Zr5Ge3 (P63/mcm), Sr substituting for Zr (8-fold site), 1 in 20
functional: SevenNet-0 (machine-learned potential)
substitution energy: 2.21 eV

orthorhombic Rb2MgClBr3 (Immm, #71)
functional: GGA-PBEsol
remark: doubtful
hole mass (harmonic mean over directions): 1.936 m_e

Sr2Pd4P3 (I-4m2), (100) surface, 4.2 Å film
functional: r²SCAN
surface energy: 1.19 J/m2

monoclinic W2Se3Te (Pm, #6), 2D sheet, 2 ML
functional: rev-vdW-DF2
density of states within about 0.2 eV of the Fermi level: 0.171 states/eV per atom

tetragonal ZrCu2Si2 (I4/mmm, #139), (100) face, 5.6 Å thick film
functional: SevenNet-0 (machine-learned potential)
surface energy: 1.52 J/m2

hexagonal Zr4InC2Se (P-6m2, #187), neutral Zr vacancy defect (Vac_Zr) (site 2 of 2), 32 atoms per supercell
functional: HSE
density of states within about 0.4 eV of the Fermi level: 0.281 states/eV per atom

monoclinic K2MoO3S (C2/m, #12), neutral S vacancy defect (Vac_S), 28-site supercell, all Δμ = 0 relative to the elemental phases
functional: GGA-PBEsol
defect formation energy: 3.09 eV

monoclinic Pb6SSe5 (C2/m, #12)
functional: LDA
calculated band gap: 0.23 eV

orthorhombic In2HfO5 (Cmcm, #63)
functional: GGA-PBEsol
mean electron mass: 0.32 m_e

rhombohedral SrPuO4 (R-3m, #166), (11-20) face, 7.8 Å thick film
functional: LDA+U
largest spin moment on one atom: 2.728 μB

ScAg8Zn2 (C2/m), (110) surface, 7.9 Å film
functional: r²SCAN
work function: 4.30 eV

SnAsTe3, Pb substituting for As in a sheet, 1 in 7
functional: SCAN+rVV10
remark: doubtful: the cells may differ in a second way, such as a distortion that only some of them made, so their differences needn't come from the stated change
density of states within about 0.4 eV of the Fermi level: 0.417 states/eV per atom

PdNi4Cu4 (I4/mmm), (001) surface, 3.5 Å film
functional: GGA-PBEsol
net moment: 0.30 μB/atom

orthorhombic Ti5Si2N3 (Immm, #71)
functional: r²SCAN
density of states within about 0.4 eV of the Fermi level: 0.610 states/eV per atom
highest zone-centre vibration of the computed cell: 681.0 cm⁻¹

SrCa5Zn6 (Cmmm), (100) surface, 7.8 Å film
functional: GGA-PBEsol
surface energy: 0.77 J/m2

tetragonal Hf2FeIn (P4/mmm, #123)
functional: HSE
remark: doubtful
mean Fermi velocity: 3.915 10⁵ m/s

monoclinic Hf3Fe8Sn (Cm, #8), substitutional Mn impurity at the Fe site (Mn_Fe) (site 2 of 4), substitution level 1/24
functional: r²SCAN
remark: doubtful: it includes the strain energy of another functional's geometry
substitution energy: 0.27 eV

monoclinic PbSnS2 (P21/c, #14), 2D sheet, 1-layer slab
functional: r²SCAN
remark: doubtful: it includes the strain energy of another functional's geometry
energy of formation: -0.53 eV/atom

monoclinic Ti3CN2 (P21/m, #11), substitutional Cl impurity at the C site (Cl_C), substitution level 1/4
functional: r2SCAN+D3(BJ)-ATM+SOC
substitution energy: 1.99 eV

rhombohedral ScInTe2 (R-3m, #166)
functional: PET-MAD-S 1.6 (machine-learned potential)
bulk modulus: 35 GPa

tetragonal zirconium titanate (ZrTiO4) (I41md, #109)
functional: GGA-PBEsol
energy of formation: -3.26 eV/atom
observed: ZrTiO4 (orthorhombic alpha-PbO2 type, disordered, Pbcn): formation enthalpy -2015 kJ/mol (powder, 298 K, oxide-melt solution calorimetry with tabulated oxide enthalpies)

Gd2Cl3 (C2/m), neutral Gd vacancy (5-fold site), 30-atom cell
functional: HSE06+SOC
remark: doubtful
net spin moment of the cell: 79.47 μB
largest spin moment on one atom: 6.961 μB
largest orbital moment on one atom, in size: 0.008 μB

orthorhombic SrCa2In2Ge (Cmcm, #63), neutral In vacancy defect (Vac_In), 36 atoms per supercell
functional: optB88-vdW
density of states within about 0.4 eV of the Fermi level: 0.548 states/eV per atom

tetragonal Ti3Au4Al (I4/mmm, #139), (100) face, 11.0 Å thick film
functional: GGA-PBEsol
mean distance to the nearest neighbour: 2.689 Å
distance between the film's outermost nuclei: 9.111 Å
shortest distance between two atoms: 2.639 Å

monoclinic InGaAlP3 (Cc, #9), (010) face, 5.9 Å thick film
functional: HSE
electron affinity: 4.41 eV

trigonal TaMo3S3Se5 (P3m1, #156), neutral antisite Se on the Mo sublattice (Se_Mo) (site 2 of 3), 36 atoms per supercell
functional: rev-vdW-DF2
density of states within about 0.4 eV of the Fermi level: 0.324 states/eV per atom

tetragonal Fe13Co2Ir (P4/mmm, #123)
functional: r2SCAN+rVV10
energy of formation: -0.11 eV/atom

orthorhombic MgCd2ZnTe4 (Pmm2, #25), substitutional Na impurity at the Mg site (Na_Mg), substitution level 1/4
functional: GGA-PBEsol
calculated widest gap near the Fermi level: 1.116 eV
calculated gap between filled and empty levels: 0.000 eV

trigonal Al3N2As (P3m1, #156), neutral As vacancy defect (Vac_As) (site 2 of 2), 48-site supercell, all Δμ = 0 relative to the elemental phases
functional: MS-B86bl
remark: doubtful: it includes the strain energy of another functional's geometry
defect formation energy: -0.98 eV

tetragonal ScPd9Ag2 (P4/mmm, #123)
functional: r²SCAN
lattice constant a: 3.965 Å
lattice constant c: 11.86 Å

monoclinic Sc2MnFeCGe2 (Cm, #8), (010) face, 5.5 Å thick film
functional: r²SCAN
remark: doubtful
work function: 4.10 eV

Hg3ZnSe4 (I-42m), (100) surface, 6.0 Å film
functional: HSE
calculated smallest direct gap: 2.003 eV